DFT results

With LDA, we obtain for MnBiO3 (P4mm) (remark: doubtful) a DOS near E_F (about ±0.2 eV) of 0.153 states/eV per atom.
With PET-OMat-S (machine-learned potential), we obtain for NiAuMn2Sb2 (P-62m) an E_f of 0.1 eV/atom.
Calculations on a 2D sheet of GaInS2 with LDA (remark: doubtful) yield an electron affinity χ of 4.7 eV.
Calculations on t-HfO2 with PBE0@PBE yield a theoretical minimum vertical band gap of 7.276 eV. Measurements on HfO2 (phase not stated) find a smallest direct gap of 5.9 eV.
With vdW-DF-C09, we obtain for PtTiS2Se2 (C2/m) (lattice fixed to that of SnPtS2Se2) a DOS near E_F (about ±0.2 eV) of 0.329 states/eV per atom.
Calculations on rock-salt AgF (Fm-3m) (+1.2% strain applied along the [001] axis) with PET-MAD-S 1.6 (machine-learned potential) yield an average volume per atom of 15 Å3/atom. Experimentally, unstrained AgF (Fm-3m) has a volume of 14.89 Å³/atom (diffraction).
With PET-MAD-S 1.6+D3(BJ) (machine-learned potential), we obtain for AlBN2 (P-4m2) (under +1.2% shear between [100] and [001]) (remark: without LO-TO splitting) a top zone-centre optical mode of 968 cm^-1.
With PBE, we obtain for LiK5Se3 (P-62m) (pressurized to 2 GPa) an average volume per atom of 32 Å3/atom.